Calculated properties

trigonal W2B (P3_221) | DFT (r2SCAN) | volume 12.3 Å³ per atom [observed: W2B (I4/mcm): volume 12.26 Å³/atom (diffraction)]
tetragonal Mn2Pd (I4/mmm) | DFT (r2SCAN) | volume 14.9 Å³ per atom
cubic PdGaGe (F-43m) | DFT (r2SCAN) | volume 17.6 Å³ per atom
triclinic Hf6SnO13 (P-1) | DFT (r2SCAN) | volume 12.2 Å³ per atom
orthorhombic BaLaRhPd (Pmmn) | r²SCAN+rVV10 | volume 26.6 Å³ per atom
orthorhombic Nb2WRe5N12 (Amm2) | DFT (PBEsol) | volume 10.9 Å³ per atom
orthorhombic In (Fddd) | r²SCAN+rVV10 | volume 25.7 Å³ per atom [observed: In (I4/mmm): volume 26.14 Å³/atom (diffraction)]
tetragonal Ca4YO5 (I4/mmm) | DFT (r2SCAN) | volume 13.7 Å³ per atom
monoclinic BeAl2Si34C36 (Cm), ISPIN = 1 | DFT (r2SCAN) | volume 10.3 Å³ per atom
trigonal Hf2Tl3BBi2 (P-3m1) | r²SCAN+rVV10 | volume 25.3 Å³ per atom
orthorhombic HfMnSi (Pnma) | SCAN | volume 15.4 Å³ per atom
tetragonal MnFeCo2 (P4/mmm) | DFT (r2SCAN) | volume 11.5 Å³ per atom
triclinic Sc3TaMo4O20 (P-1) | r²SCAN+U | volume 15.9 Å³ per atom
orthorhombic Ca2BiVO6 (Cmc2_1) | DFT (r2SCAN) | volume 14.7 Å³ per atom
mullite-type Bi2Fe4O9 | DFT (r2SCAN) | volume 13.6 Å³ per atom [observed: volume 13.34 Å³/atom (diffraction)]
rhombohedral ordered SnSe0.75S0.25 (R3m) | hybrid DFT (HSE06) | volume 28.4 Å³ per atom
Ba2MgTe3 (Pnma) | r²SCAN+rVV10 | volume 37.2 Å³ per atom
orthorhombic Sc2Si3S (Cmcm) | DFT (r2SCAN) | volume 17.2 Å³ per atom
trigonal Mg11Al2O2(NH)2(CN2)9Cl2 (P-3m1) | r²SCAN+rVV10 | volume 11.1 Å³ per atom
triclinic Zr5Ti4N10 (P-1) | DFT (r2SCAN) | volume 11.3 Å³ per atom
orthorhombic Ti15TeO32 (Fmm2) | r²SCANh | volume 10.5 Å³ per atom
monoclinic CsAg2I3 (P2_1) | r²SCAN+rVV10 | volume 36.4 Å³ per atom [observed: CsAg2I3 (Pnma): volume 39.52 Å³/atom (diffraction)]
orthorhombic ZrSnGe (Cmcm) | DFT (r2SCAN) | volume 21.0 Å³ per atom
tetragonal Sr5Cu2O8 (I4/mmm) | r²SCAN+U | volume 14.2 Å³ per atom
tetragonal Mn2GeS4 (I-4) | DFT (r2SCAN) | volume 21.9 Å³ per atom [observed: Mn2GeS4 (Pnma): volume 20.55 Å³/atom (diffraction)]
Gd3Ir (Pnma) | r²SCAN+rVV10 | volume 27.4 Å³ per atom
monoclinic CsTa2WTeSe3S2 (Cm) | DFT (r2SCAN) | volume 28.2 Å³ per atom
orthorhombic Sc5Ir4Ga (Pmma) | DFT (r2SCAN) | volume 16.9 Å³ per atom
orthorhombic KMgB3O6 (C222_1) | DFT (r2SCAN) | volume 14.8 Å³ per atom
rhombohedral HfPt6Ag (R-3m) | DFT (r2SCAN) | volume 15.9 Å³ per atom
monoclinic Na3Ti3Mo4Si4N16 (Pm) | DFT (r2SCAN) | volume 10.4 Å³ per atom
orthorhombic Y3Zr2Sn2Bi (Cmcm) | DFT (r2SCAN) | volume 26.1 Å³ per atom